DFT results

orthorhombic ScAl3N4 in Amm2 | DFT-HSE06 | computed least direct gap: 4.38 eV | density: 3.32 g/cm³ | energy above competing phases: 203 meV/atom
hexagonal InGaS3 in P6_1 | DFT-HSE06 | computed least direct gap: 3.22 eV; vs experimental value: band gap = 2.73 eV (imaging spectroscopic ellipsometry)
SrSm2O4 in Fd-3m | DFT-r2SCAN (remark: 4f levels left out) | computed least direct gap: 4.24 eV
monoclinic Li2NiO2F in C2/m | r2SCAN+U | computed least direct gap: 1.11 eV
tetragonal FeCrTeO6 in P-42_1m | DFT-HSE06 | computed least direct gap: 3.01 eV | computed band gap with spin-orbit coupling: 3.01 eV
orthorhombic CsLuCdTe3 in Cmcm | DFT-HSE06 | computed least direct gap: 2.31 eV | computed band gap with spin-orbit coupling: 1.97 eV | density: 5.86 g/cm³ | energy above competing phases: -8 meV/atom; vs experimental value: density = 6.106 g/cm³ (orthorhombic, calculated from X-ray cell)
hexagonal CsNaO2 in P6_3/mmc | r2SCANh | computed least direct gap: 3.00 eV | computed band gap with spin-orbit coupling: 2.97 eV | density: 4.24 g/cm³ | energy above competing phases: 45 meV/atom
layered perovskite K2La2Ti3O10 | DFT-HSE06 | computed least direct gap: 3.76 eV | computed band gap with spin-orbit coupling: 3.57 eV; vs experimental value: band gap = 3.58 eV (powder)
orthorhombic silicon diarsenide | DFT-HSE06 | computed least direct gap: 1.63 eV
zinc-blende CdTe in F-43m | B3LYP | computed least direct gap: 1.48 eV | computed band gap with spin-orbit coupling: 1.18 eV | density: 5.34 g/cm³ | energy above competing phases: -436 meV/atom; vs experimental value: band gap = 1.5 eV (bulk), density = 5.8 g/cm³ (zincblende, 300 K)
trigonal SrGe4O9 in P321 | DFT-r2SCAN | computed least direct gap: 4.05 eV
cubic cadmium polonide (CdPo) in F-43m | DFT-HSE06 | computed least direct gap: 0.14 eV